Calculated properties

Q: What does DFT (r2SCAN) give for MgAu2Zn3 (Immm)?
A: The volume per atom is 16.9 Å3/atom.

Q: What does DFT (r2SCAN) give for TlCoRhSe3 (P21/m)?
A: The volume per atom is 22.6 Å3/atom.

Q: What does DFT (r2SCAN) give for AgSnSe2 (R-3m, no. 166)?
A: The volume per atom is 23.1 Å3/atom.

Q: What does r²SCAN+rVV10 give for Rb2BeAsH (P21/m)?
A: The volume per atom is 25.4 Å3/atom.

Q: What does r²SCAN+U+rVV10 give for Rb3CaMn2Br9 (P-3m1)?
A: The volume per atom is 31.9 Å3/atom.

Q: What does DFT (r2SCAN) give for Sr6Ga2RuO12 (C2/m)?
A: The volume per atom is 13.6 Å3/atom.

Task: estimate the r²SCAN+rVV10 result for HgGa2I2 (R-3m, no. 166).
Answer: volume per atom 32.0 Å3/atom

Q: What does DFT (r2SCAN) give for Y3Fe6CoNi2 (R-3m, no. 166)?
A: The volume per atom is 15.4 Å3/atom.

Experiment gives LiBr (Fm-3m) a volume of 20.81 Å³/atom (diffraction).
Task: estimate the DFT (r2SCAN) result for wurtzite LiBr.
Answer: volume per atom 25.0 Å3/atom

Task: estimate the r²SCAN+rVV10 result for BaSrMgAsP (Cmc2_1, no. 36).
Answer: volume per atom 29.1 Å3/atom

Task: estimate the DFT (r2SCAN) result for ordered Hf0.25Zr0.75Mn2 (R3m, no. 160).
Answer: volume per atom 16.4 Å3/atom

Q: What does r²SCAN+rVV10 give for LiAgCaI4 (Imma, no. 74)?
A: The volume per atom is 34.7 Å3/atom.

Task: estimate the DFT (r2SCAN) result for TiTa3Mo (Cm, no. 8).
Answer: volume per atom 17.3 Å3/atom

Q: What does DFT (r2SCAN) give for ScCu3 (Pm-3n, no. 223)?
A: The volume per atom is 13.8 Å3/atom.

Q: What does r²SCAN+rVV10 give for Tl3BSe2S (P21/m)?
A: The volume per atom is 26.4 Å3/atom.

Q: What does DFT (r2SCAN) give for Ca3AuZn (C2/m, no. 12)?
A: The volume per atom is 29.3 Å3/atom.

Q: What does DFT (r2SCAN) give for CaZrP2 (R-3m, no. 166)?
A: The volume per atom is 21.3 Å3/atom.

Task: estimate the DFT (r2SCAN) result for NiTeSe2 (R-3m).
Answer: volume per atom 22.6 Å3/atom

Task: estimate the r²SCAN+rVV10 result for KAc2US6 (R3).
Answer: volume per atom 30.1 Å3/atom

Q: What does DFT (r2SCAN) give for SrCoAl2 (Cmcm, no. 63)?
A: The volume per atom is 20.9 Å3/atom.

Q: What does DFT (r2SCAN) give for Ni8ZnSn2 (Immm, no. 71)?
A: The volume per atom is 12.8 Å3/atom.

Task: estimate the r²SCAN+rVV10 result for TlSrSeBr (R3m, no. 160).
Answer: volume per atom 33.8 Å3/atom

Task: estimate the DFT (r2SCAN) result for La11Pd4Ag9 (Cmmm, no. 65).
Answer: volume per atom 26.0 Å3/atom

Q: What does r²SCAN+U+rVV10 give for RbTlNiCl6 (P312, no. 149)?
A: The volume per atom is 29.2 Å3/atom.

Q: What does DFT (r2SCAN) give for Cu4AuGe (Imma, no. 74)?
A: The volume per atom is 13.4 Å3/atom.

Q: What does r²SCAN+U give for K2Sr2NpO6 (C2/m, no. 12)?
A: The volume per atom is 19.0 Å3/atom.

Q: What does DFT (r2SCAN) give for Ti2Ru5GaB2 (P4/mbm, no. 127)?
A: The volume per atom is 12.5 Å3/atom.

Q: What does DFT (r2SCAN) give for Ni4Cu3 (I4/mmm, no. 139)?
A: The volume per atom is 10.9 Å3/atom.

Task: estimate the DFT (r2SCAN) result for Sr6PbO8 (Fm-3m).
Answer: volume per atom 17.7 Å3/atom

In the lab, Cr2Se3 (R-3) shows a volume of 19.49 Å³/atom (diffraction).
Q: What does DFT (r2SCAN) give for Cr2Se3 (R-3c, no. 167)?
A: The volume per atom is 20.0 Å3/atom.

Task: estimate the DFT (r2SCAN) result for KNa4CuO2Se (P4/mmm).
Answer: volume per atom 20.7 Å3/atom

Q: What does DFT (r2SCAN) give for Ba2Pd6BP (R-3m, no. 166)?
A: The volume per atom is 19.0 Å3/atom.